Simulation summary

With DFT-r2SCAN, we obtain for MgV2O6 (C2/m) (remark: doubtful: this method may have relaxed the cell to another structure than the given one) a volume per atom of 13.0 Å³ per atom. When it is measured, the volume is 11.28 Å³/atom (diffraction). Calculations on Zr3TaN (Pm-3m) with DFT-PBEsol yield a volume per atom of 17.6 Å³ per atom. With DFT-PBEsol, we obtain for NbPtNi4 (F-43m) a volume per atom of 12.0 Å³ per atom. Calculations on Ti3TaGe2 (P2/m) with DFT-r2SCAN yield a volume per atom of 16.0 Å³ per atom. Calculations on HfRuCuSi2 (I-4m2) with DFT-PBEsol yield a volume per atom of 14.4 Å³ per atom. Calculations on AlPO4 (P2_1) (+2.4% (001) biaxial strain) with DFT-r2SCAN yield a volume per atom of 16.0 Å³ per atom. In the lab, unstrained AlPO4 (P3121) shows a volume of 12.89 Å³/atom (diffraction). With MACE-MPA-0 (machine-learned potential), we obtain for Ga2Sc3N5 (R3m) a volume per atom of 13.5 Å³ per atom. With r²SCAN+D3(BJ)-ATM, we obtain for Sn3GeS2Se6 (P3m1) ([1-100] axis strained uniaxially by +2.4%) a volume per atom of 25.1 Å³ per atom. Calculations on PtCu2Al2 (Cm) with DFT-PBEsol yield a volume per atom of 13.2 Å³ per atom. Calculations on In5GaAs4Sb2 (C222) with DFT (LDA) yield a volume per atom of 28.6 Å³ per atom. Calculations on Ba3Sc4O9 (R-3) (+4.5% biaxial strain in the (11-20) plane) with rigid-ion Morse (force field) yield a volume per atom of 15.5 Å³ per atom. With rVV10, we obtain for SnMgSe2 (P6_3mc) a volume per atom of 29.3 Å³ per atom.